DFT results

crystal  space group  case  method  remark  ω_max(Γ) [cm^-1]  experimental value
TiIrCo₄  F-43m, cubic  -  r2SCAN meta-GGA  doubtful; without LO-TO splitting  360  -
ordered Mg₀.₇₅Hg₀.₂₅S  P-43m, cubic  pressurized to 4 GPa  r2SCAN meta-GGA  without LO-TO splitting  386  -
TaRuNiCu  Pmmm, orthorhombic  biaxial ε_∥ = -1.6%, (001) plane  DFT (PBEsol)  without LO-TO splitting  264  -
CdBe₂S₂Se  Imm2, orthorhombic  -  r2SCAN meta-GGA  without LO-TO splitting  559  -
ordered In₀.₄Al₀.₆As  I-4m2, tetragonal  pressurized to 2 GPa  DFT (PBEsol)  without LO-TO splitting  375  -
Zr₃TaN  Pm-3m, cubic  -  DFT-LDA  without LO-TO splitting  553  -
ScInAl2N4  P-4m2  at 10 GPa  PET-OMat-S+D3(BJ) (machine-learned potential)  without LO-TO splitting  771  -
VCr₃B₂  Fmm2, orthorhombic  uniaxial ε_[001] = +1.6%, ε_⊥ = 0  r2SCAN meta-GGA  without LO-TO splitting  680  -
Sn3Ge4C  P3m1  at 6 GPa  r2SCAN meta-GGA  without LO-TO splitting  611  -
CaIrO3-type MgGeO₃  -  under biaxial strain of +1% in the (100) plane, other dimensions fixed  r2SCAN meta-GGA  without LO-TO splitting  729  unstrained MgGeO3 (R-3): highest zone-centre phonon = 719 cm⁻¹ (powder, 293 K, Raman spectroscopy)
PdPt₂Sb₂  R-3m, rhombohedral  -2% axial strain in the [1-100] direction  DFT (PBEsol)  without LO-TO splitting  187  -
hexagonal perovskite Ba₅Ta₄O₁₅  -  -0.8% axial strain in the [1-100] direction  r2SCAN meta-GGA  without LO-TO splitting  866  -
CrCl₃  R-3c, rhombohedral  -  HSE06 hybrid DFT  without LO-TO splitting  338  -
Ag₅Pd  R32, rhombohedral  -  PET-MAD-S 1.6 (machine-learned potential)  without LO-TO splitting  171  -
MoNi5  P-62m  -  HISS  without LO-TO splitting  301  -
LaRu₂Ga₂  I4/mmm, tetragonal  -  DFT (PBEsol)  without LO-TO splitting  266  -